We ran DFT (r2SCAN) on fluorite cadmium(II) fluoride (#225) and found that its V/N is 12.9 Å3/atom. In experiments on CdF2 (Fm-3m), the volume is 13.03 Å³/atom (diffraction).

We ran rev-vdW-DF2 on Hf3CN2 (Immm) (remark: doubtful: it includes the strain energy of another functional's geometry) and found that its E_form is -1.71 eV atom⁻¹.

We ran PET-OMat-S (machine-learned potential) on trigonal PbSnCaCl₆ (#149) and found that its frequency of the lowest Γ-point optical mode (negative values denote imaginary frequencies) is 19.61 cm-1.

We ran PET-MAD-S 1.6 (machine-learned potential) on monoclinic In₂ScBN₄ (#6) and found that its E_form is -0.48 eV atom⁻¹.

We ran TPSS on trigonal Ga₃InSe₂S₂ (#156) and found that its mh* (harmonic average over directions) is 0.303 m_e.

We ran DFT (PBEsol) on hexagonal SnRhHf (#189) and found that its theoretical electronic band gap is 0.00 eV.

We ran DFT (PBE) on rhombohedral Ni₃Fe₂ (#166) and found that its DOS within ~0.2 eV of EF is 1.103 states/eV per atom, its spin polarization ratio near the Fermi energy is -63.14 % and its maximum spin magnetic moment on a single atom is 2.501 Bohr magnetons.

We ran DFT (PBEsol) on wurtzite boron phosphide and found that its single-crystal elastic constant C13 is 27.57 GPa, its single-crystal elastic constant C33 is 465.4 GPa, its single-crystal elastic constant C44 is 133.8 GPa, its Poisson's ratio νH in the Hill approximation is 0.135, its empirically estimated Vickers hardness is 24.77 GPa and its polycrystalline P-wave velocity is 11.37 km s⁻¹. Measurements on BP (F-43m) find a Poisson's ratio of 0.19. Measurements on BP (sphalerite, F-43m) find a microindentation hardness of 37 GPa (low-temperature form).

We ran DFT (PBEsol) on orthorhombic NiMnSSe (#26) (ε_[100] = +1%, uniaxial) and found that its V/N is 17.0 Å3/atom.

When monoclinic Ti₃HfSi₂Ge₂ (#6) (ε_[100] = -1%, uniaxial) is calculated with DFT (PBEsol), the theoretical electronic band gap is 0.00 eV.

When pseudobrookite magnesium dititanate (+2% (001) biaxial strain) is calculated with GFN1-xTB (tight binding), the ΔE vs. the undeformed cell is 6.479 meV per atom and the average in-plane stress (tensile positive) is 5.049 GPa.

We ran rigid-ion Morse (force field) on monoclinic Mg₂GeSiO₆ (#9) (+1.2% (010) biaxial strain) and found that its V/N is 11.8 Å3/atom.